Simulation summary

compound	symmetry	case	experiment	theory	remark	result
tetragonal ordered CaCuSb0.25As0.75	I4mm, No. 107	P = 20 GPa	-	r2SCAN+D4	-	electronic density of states near the Fermi level (within about 0.4 eV) 0.107 states/eV per atom
monoclinic BaSO3	P21/m, No. 11	-	-	GGA-PBEsol	-	calculated direct band gap 4.305 eV
Mg2Sc2MoWO8	C2/m	at 10 GPa	-	PET-OMat-S (machine-learned potential)	not the ground state; doubtful: it relaxed to a cell whose proportions differ from the given one's by over 8%	lowest zone-center optical phonon frequency (negative if imaginary) 113.7 cm-1
tetragonal PdCuAsO	P4/nmm, No. 129	-	-	DFT-LDA	-	ΔE_f -0.4 eV/atom
cubic ScAuGe	F-43m, No. 216	-	-	M06	-	calculated direct band gap 2.144 eV
Sc2HfCu	P4/mmm	-	-	r²SCAN	-	ΔE_f -0.1 eV/atom
rhombohedral Ba3GeS4O	R3m, No. 160	-	-	GGA-PBEsol	-	V/N 28 A^3/atom
Pd2RhIn3	P-3m1	-	-	SevenNet-0 (machine-learned potential)	-	compression modulus 131 GPa
orthorhombic La2LiCuZn4	Amm2, No. 38	-	-	GGA-PBEsol	-	electronic density of states near the Fermi level (within about 0.2 eV) 0.566 states/eV per atom; Hill shear modulus 23.69 GPa; Young's modulus (Voigt–Reuss–Hill average) 63.06 GPa; Hill-averaged Poisson ratio 0.331; longitudinal sound velocity v_l (polycrystalline) 3.729 km/s; isotropic aggregate V_S 1.875 km/s
hexagonal ZnMoN2	P63/mmc, No. 194	-	-	mTASK	-	hole eff. mass (directional harmonic avg.) 0.757 m0
monoclinic ZnN6	C2, No. 5	-	-	r²SCAN	-	ε(0) 5
cubic ScCu4Zn	F-43m, No. 216	-	-	r²SCAN	-	V/N 14 A^3/atom
trigonal ordered Cd0.5Hg0.5Se0.5Te0.5	P3m1, No. 156	-	-	GGA-PBEsol	-	elastic constant C44 11.37 GPa; Hill-averaged Poisson ratio 0.364; longitudinal sound velocity v_l (polycrystalline) 3.047 km/s; isotropic aggregate V_S 1.408 km/s; Θ_D (elastic) 149.5 K
NaLi2Zr3Rh3Sn3	Imm2	-	-	r²SCAN	-	calculated electronic band gap 1.4 eV
cubic KTaF6	Fm-3m, No. 225	-	-	r²SCAN	without LO-TO splitting	highest phonon wavenumber at q = 0 (without LO–TO splitting) 696 cm-1
epsilon-FeSi	-	(001)-plane biaxial strain: +1%	-	PBEsol+DMFT	-	maximum PM-phase persistent d-shell moment 0.314 μ_B; highest instantaneous on-site magnetic moment of the d electrons 1.634 μ_B
monoclinic ordered Sc0.25Ga0.25Al0.5N	Cm, No. 8	-	-	GGA-PBEsol	-	distance from aluminum to the closest atom in its first coordination shell 1.880 Å; first-shell Al bond distance (max.) 1.963 Å
tetragonal MgS	P4/nmm, No. 129	-	MgS (Fm-3m): volume 17.61 Å³/atom (diffraction)	MACE-MPA-0+D3(BJ) (machine-learned potential)	doubtful: it relaxed to a cell whose proportions differ from the given one's by over 8%	V/N 19 A^3/atom
Ta2WSiC4	P3m1	-	-	GGA-PBEsol	without LO-TO splitting	highest phonon wavenumber at q = 0 (without LO–TO splitting) 727 cm-1
Ca3Mg2Cu2As4	P-3m1	-	-	LDA+SOC	without LO-TO splitting	highest phonon wavenumber at q = 0 (without LO–TO splitting) 311 cm-1
trigonal Li2TiF6	P-31m, No. 162	-	-	HSE	-	calculated electronic band gap 6.9 eV
Cs4TeSe	P4/mmm	-	-	vdW-DF-cx	without LO-TO splitting	highest phonon wavenumber at q = 0 (without LO–TO splitting) 103 cm-1
AuAgIn3Sn	Pmm2	-	-	r²SCAN	-	ΔE_f -0.1 eV/atom
trigonal ordered Sn0.2Si0.8C	P3m1, No. 156	-	-	GGA-PBEsol	-	elastic constant C13 61.40 GPa; elastic constant C33 494.2 GPa; elastic constant C44 121.8 GPa; Hill-averaged Poisson ratio 0.197; Vickers hardness H_V from an empirical formula 22.75 GPa; longitudinal sound velocity v_l (polycrystalline) 9.695 km/s